[PET-OMat-S (machine-learned potential)] rock-salt CdS, (001)-oriented surface, thickness t = 8.1 Å: γ_surf = 0.29 J/m2
[DFT (PBEsol)] HgZnS2 (P63mc, hexagonal), (10-10)-oriented surface, thickness t = 10.2 Å: ionization potential = 5.49 eV
[HSE06 hybrid DFT] CsRbH2 (R-3m, rhombohedral): calculated largest Eg near the Fermi energy = 3.463 eV, calculated E_LUMO − E_HOMO = 3.463 eV
[DFT-LDA] Cd2ZnS3 (P3m1, trigonal), P substitutional on S (site 6 of 6), dopant: P, 5.56% (remark: doubtful: the moment doesn't fit the electron count, so bands are partly filled on this k-mesh): total spin magnetic moment of the cell = 0.552 μB, highest spin magnetic moment among all atomic sites = 0.272 μB
[PBE+D3(BJ)] TlGaGe2Te2 (R3m, rhombohedral), neutral Te-site vacancy (next to 3 Tl), 24-atom cell, chemical potentials of the pure elements: defect formation energy = 0.86 eV
[DFT (PBEsol)] Rb3KHg2O4 (Amm2, orthorhombic): heat of formation = -1.08 eV per atom
[DFT-LDA] LuNi2B2C (Fmmm, orthorhombic): unit-cell parameter a = 4.814 Å, length of lattice vector b = 4.818 Å, c-axis lattice parameter = 10.36 Å, crystallographic density Dx = 9.012 g/cm3, avg. NN distance rNN = 1.819 Å, mean Ni–neighbor distance (4 nearest neighbors) = 2.032 Å
[DFT (PBEsol)] HfNbCN (P-6m2, hexagonal), neutral N-site vacancy, supercell of 32 atoms: average nearest-neighbor outward relaxation at the defect site = -0.007 Å, maximum atomic displacement in the host lattice = 0.074 Å
[MACE-MPA-0 (machine-learned potential)] Zr3ScInGa (P3m1, trigonal): heat of formation = -0.33 eV per atom
[HSEsol] R8 Si, (10-11)-oriented surface, H-capped slab of thickness 19.6 Å: calculated Eg = 0.38 eV; vs expt.: bulk Si (Fd-3m): band gap = 1.11 eV (300 K)
[RPBE] WMoSi4 (C2/m, monoclinic) (remark: doubtful: it includes the strain energy of another functional's geometry): heat of formation = -0.36 eV per atom
[DFT (PBEsol)] TaNbO5 (P2/m, monoclinic): average volume per atom = 17.3 A^3/atom
[DFT (PBE)] Li4Au2SiSn (R3m, rhombohedral), neutral Au-site vacancy (11-fold site), 32-atom cell, chemical potentials of the pure elements (remark: doubtful: it includes the strain energy of another functional's geometry): defect formation energy = 1.52 eV
[DFT (PBEsol)] Cu4Zn (I4/m, tetragonal), (110)-oriented surface, thickness t = 12.3 Å (remark: doubtful: it includes the strain energy of another functional's geometry): γ_surf = 1.92 J/m2
[DFT (PBEsol)] BiPd (P63/mmc, hexagonal): heat of formation = -0.33 eV per atom
[DFT (PBEsol)] α-cristobalite SiO2 (P41212, tetragonal), neutral O-site vacancy, supercell of 24 atoms: average nearest-neighbor outward relaxation at the defect site = -0.291 Å, maximum atomic displacement in the host lattice = 0.867 Å
[HSE06 hybrid DFT] CuPt-ordered InAlP2, (11-20)-oriented surface, thickness t = 16.2 Å: calculated Eg = 1.91 eV; vs expt.: In0.5Al0.5P (zincblende random alloy, F-43m): smallest direct gap = 2.6 eV (film, low-temperature optical absorption)
[revPBE] In5P3Bi2 (I-4m2) (remark: doubtful): near-Fermi-level density of states (DOS, window half-width ≈ 0.2 eV) = 0.025 states/eV per atom
[rev-vdW-DF2] GeBiSbTe4 (R3m, rhombohedral): bulk modulus B0 = 34 GPa
[r2SCAN meta-GGA] BaMg2Tl (Fm-3m, cubic), (110)-oriented surface, thickness t = 10.8 Å (remark: doubtful: it includes the strain energy of another functional's geometry): γ_surf = 0.24 J/m2
[CHGNet 0.3.0 (machine-learned potential)] MgCoF4 (Cmmm, orthorhombic) (remark: without LO-TO splitting): highest phonon wavenumber at q = 0 (without LO–TO splitting) = 411 cm⁻¹
[DFT (PBE)] LuBi, (001) slab, thickness ~12 Å, Sb replacing the outermost Bi atoms: avg. NN distance rNN = 3.050 Å, vertical distance between the top and bottom atoms = 9.552 Å, nearest-neighbour separation between a substitutional atom and the host film = 3.077 Å
[HSE06+D3(BJ)] β-Si3N4 (P63/m, hexagonal), O substitutional on N (site 2 of 2), dopant: O, 4.17%: calculated largest Eg near the Fermi energy = 5.640 eV, calculated E_LUMO − E_HOMO = 0.000 eV; vs expt.: undoped Si3N4 (amorphous): band gap = 5.0 eV (approximate value)
[DFT (PBEsol)] 6H-SiC (P63mc, hexagonal), neutral antisite C on the Si sublattice (site 2 of 3), supercell of 48 atoms: average nearest-neighbor outward relaxation at the defect site = -0.194 Å, maximum atomic displacement in the host lattice = 0.220 Å